DFT results

Zn4Mg3Se7 (R3) / r2SCAN (remark: without LO-TO splitting) / highest optical phonon frequency at Γ: 299 cm-1
Mg2NF (I41/amd) / PBEsol (remark: without LO-TO splitting) / highest optical phonon frequency at Γ: 566 cm-1
Ti3Nb2Pd (P4/mmm) / PBEsol (remark: without LO-TO splitting) / highest optical phonon frequency at Γ: 259 cm-1
AlFeMn2 (P4/mmm) / PBEsol (remark: without LO-TO splitting) / highest optical phonon frequency at Γ: 409 cm-1
ScIrGa2 (Cmcm), +1.5% uniaxial strain along [010] / PET-OMat-S (machine-learned potential) (remark: without LO-TO splitting) / highest optical phonon frequency at Γ: 223 cm-1
Ga6TiMg (P4/mmm) / PBEsol (remark: without LO-TO splitting) / highest optical phonon frequency at Γ: 257 cm-1
WPdNi4 (F-43m) / PBEsol (remark: without LO-TO splitting) / highest optical phonon frequency at Γ: 455 cm-1
ZnPt2Sc (P4/mmm) / HSE06 (remark: without LO-TO splitting) / highest optical phonon frequency at Γ: 297 cm-1
Zn2AgAu2Ca (P-3m1) / MACE-MPA-0 (machine-learned potential) (remark: without LO-TO splitting) / highest optical phonon frequency at Γ: 155 cm-1
SnSe (P3m1) / r2SCAN+rVV10 (remark: without LO-TO splitting) / highest optical phonon frequency at Γ: 203 cm-1
ordered Zr0.5Ti0.5VSi (P4mm), in the unit cell of ZrTiTa2Si2 / PET-MAD-S 1.6 (machine-learned potential) (remark: without LO-TO splitting) / highest optical phonon frequency at Γ: 351 cm-1
Al3CuAs2Te2 (P-4m2), in the unit cell of CuGa3As2Te2 / r2SCAN (remark: without LO-TO splitting) / highest optical phonon frequency at Γ: 379 cm-1
Bi2CsF7 (Cmmm), uniaxial ε_[001] = +1.5%, ε_⊥ = 0 / PBEsol (remark: without LO-TO splitting) / highest optical phonon frequency at Γ: 443 cm-1
wurtzite ZnTe (P63mc), (10-10)-plane biaxial strain: +2.4% / r2SCAN (remark: without LO-TO splitting) / highest optical phonon frequency at Γ: 172 cm-1 [experiment: unstrained ZnTe (zinc blende, F-43m): highest zone-centre phonon 177 cm⁻¹ (single crystal, 300 K, off-resonance Raman)]
MgTe (R-3m), [11-20] axis strained uniaxially by +2% / rVV10 (remark: without LO-TO splitting) / highest optical phonon frequency at Γ: 242 cm-1
Sn2Mg2GeO8 (C2) / r2SCAN+D3(BJ)-ATM (remark: without LO-TO splitting) / highest optical phonon frequency at Γ: 709 cm-1
AuTa8 (I4/mmm) / PET-OMat-S (machine-learned potential) (remark: without LO-TO splitting) / highest optical phonon frequency at Γ: 170 cm-1
Zn3PbSSe3 (P3m1) / HSE06 (remark: without LO-TO splitting) / highest optical phonon frequency at Γ: 279 cm-1
Hf2Sc2O5Se2 (I4/mmm) / PBEsol (remark: without LO-TO splitting) / highest optical phonon frequency at Γ: 844 cm-1
ScZr3 (P4/mmm) / HSE06 (remark: without LO-TO splitting) / highest optical phonon frequency at Γ: 169 cm-1
BiTeF (P3m1) / SevenNet-0+D3(BJ) (machine-learned potential) (remark: doubtful: it relaxed to a cell whose proportions differ from the given one's by over 8%; without LO-TO splitting) / highest optical phonon frequency at Γ: 171 cm-1
BaAs2O4 (R-3m) / SevenNet-0+D3(BJ) (machine-learned potential) (remark: without LO-TO splitting) / highest optical phonon frequency at Γ: 759 cm-1
RhAg2RbF6 (R-3), (11-20)-plane biaxial strain: +1.6% / r2SCAN (remark: without LO-TO splitting) / highest optical phonon frequency at Γ: 513 cm-1
ordered In0.75Ga0.25Se0.75S0.25 (R3m) / r2SCAN+D3(BJ) (remark: without LO-TO splitting) / highest optical phonon frequency at Γ: 278 cm-1